1. rhombohedral NaTaN2 (space group R-3m, rhombohedral): PET-OMat-S (machine-learned potential) cell volume per atom 14.3 Å3/atom
2. GaNbTe2Se2, two-dimensional (2D) nanosheet: DFT (r2SCAN) density of states N(E) averaged over approximately EF ± 0.2 eV 0.384 states/eV per atom
3. rhombohedral elemental bismuth (space group R-3m, rhombohedral): DFT-LDA arithmetic mean of the Voigt and Reuss shear moduli 15.79 GPa, Young's modulus (Voigt–Reuss–Hill average) 42.19 GPa, C11 85.21 GPa, C12 33.22 GPa, C13 29.41 GPa, C33 47.88 GPa [expt.: shear modulus = 12.7 GPa (293 K), Young's modulus = 32 GPa (in tension), C11 = 63.7 GPa (single crystal, 295 K), C12 = 24.52 GPa (290 K, ultrasonic pulse echo overlap), C13 = 24.5 GPa (trigonal, single crystal, 293 K, ultrasonic), C33 = 38.2 GPa (single crystal, 298 K, adiabatic)]
4. hexagonal Ta2W3N5 (space group P-6m2, hexagonal), +2.4% biaxial strain in the (0001) plane: TPSS density of states N(E) averaged over approximately EF ± 0.2 eV 0.400 states/eV per atom